Ir3CuAl4 in I4/mmm, I4/mmm order with 42% unlike pairs
functional: DFT-PBEsol
atomic volume: 13.3 Å^3/atom

YSc2Au3 in P4/mmm, no. 123
functional: optB88-vdW
atomic volume: 20.4 Å^3/atom

LiPrS2 in R-3m
functional: DFT-PBEsol
atomic volume: 20.8 Å^3/atom

Ti2TaC in P63/mmc
functional: PET-OMat-S (machine-learned potential)
atomic volume: 14.4 Å^3/atom

CrN (chromium nitride) in I4/mmm, no. 139, +2% biaxial strain in the (110) plane
functional: DFT-PBEsol
atomic volume: 8.7 Å^3/atom
experiment: unstrained CrN (Fm-3m): volume = 8.92 Å³/atom (diffraction)

K3TaSe3Te in Cmc21
functional: PET-OMat-S (machine-learned potential)
atomic volume: 36.0 Å^3/atom

V5AgC2 in Immm, no. 71
functional: hybrid DFT (HSE06)
atomic volume: 11.6 Å^3/atom

BaCa3Sn2Sb4 in C2, no. 5, at 2 GPa
functional: DFT (r2SCAN)
atomic volume: 30.0 Å^3/atom

Ta2VWN4 in P3m1, no. 156
functional: DFT-PBEsol
atomic volume: 9.9 Å^3/atom

Hf3ZrIn2C2 in P-6m2, no. 187
functional: DFT-PBEsol
atomic volume: 17.4 Å^3/atom

VTi2Si3C6 in P3m1, no. 156
functional: DFT-PBEsol
atomic volume: 11.3 Å^3/atom

Au3Ge in I4/mmm, no. 139
functional: DFT (LDA)
atomic volume: 17.0 Å^3/atom

MnPtCoSn in F-43m
functional: SOGGA11
atomic volume: 15.8 Å^3/atom

Ni4Au2Ag3 in C2/m, no. 12
functional: DFT (r2SCAN)
atomic volume: 14.3 Å^3/atom

Cu2SnSb in P-6m2
functional: DFT-PBEsol
atomic volume: 18.6 Å^3/atom

V4Co in Fmmm, no. 69, at 12 GPa
functional: MACE-MPA-0 (machine-learned potential)
atomic volume: 12.0 Å^3/atom

Ag2HgSiS4 in Pmn21, -1.5% biaxial strain in the (001) plane
functional: DFT (r2SCAN)
atomic volume: 22.0 Å^3/atom

zinc-blende beryllium sulfide in F-43m, no. 216, +1.5% biaxial strain in the (111) plane
functional: optPBE-vdW
atomic volume: 15.0 Å^3/atom

Ti3Mo5 in P4/mmm, no. 123, -2.4% biaxial strain in the (110) plane
functional: PET-OMat-S (machine-learned potential)
atomic volume: 15.6 Å^3/atom

S (sulfur) in C2/m, no. 12
functional: r2SCAN+D3(BJ)
atomic volume: 23.6 Å^3/atom
experiment: S (Fddd): volume = 25.32 Å³/atom (diffraction)

CuIn5 in P4/mmm, no. 123, -4.5% biaxial strain in the (100) plane
functional: hybrid DFT (HSE06)
atomic volume: 22.9 Å^3/atom

Ti3Nb3C4 in P3m1, no. 156
functional: PET-OMat-S (machine-learned potential)
atomic volume: 13.1 Å^3/atom

NaAlGeSe4 in I-4, no. 82
functional: WC
atomic volume: 26.4 Å^3/atom

Nb11W in Immm, no. 71, +1.5% uniaxial strain along [010]
functional: DFT (r2SCAN)
atomic volume: 17.8 Å^3/atom